DFT results

monoclinic Sn2Ge2S2TeSe in No. 6 | rVV10 | cell volume per atom 26.9 Å³/atom
cubic PbF3 in No. 225 | SCAN+rVV10 | cell volume per atom 22.4 Å³/atom
BaSr2S3 in P-3m1 | r2SCAN | cell volume per atom 29.4 Å³/atom
tetragonal Ti2VWN2 in No. 99 | PET-MAD-S 1.6 (machine-learned potential) | cell volume per atom 11.8 Å³/atom
monoclinic CuInZrSe3 in No. 11 | PET-OMat-S (machine-learned potential) | cell volume per atom 24.9 Å³/atom
ZrTiCu in I4mm | PBEsol | cell volume per atom 16.7 Å³/atom
cubic TiAuNiAl in No. 216 | r2SCAN | cell volume per atom 14.6 Å³/atom
In2GaAlSb2AsP in Cm | SevenNet-l3i5 (machine-learned potential) | cell volume per atom 29.0 Å³/atom
orthorhombic In2S3 in No. 44, -1% uniaxial deformation along [100] | PBEsol+D3(BJ) | cell volume per atom 23.9 Å³/atom; vs experimental value: unstrained In2S3 (R-3c): volume 21.83 Å³/atom (diffraction)
AlBiSe in P21/m, +2.4% uniaxial strain along [010] | LDA | cell volume per atom 28.6 Å³/atom
tetragonal MnIrGa in No. 107 | PBEsol (remark: not the ground state) | cell volume per atom 12.9 Å³/atom
hexagonal SnMoTe4 in No. 187 | rVV10 | cell volume per atom 29.6 Å³/atom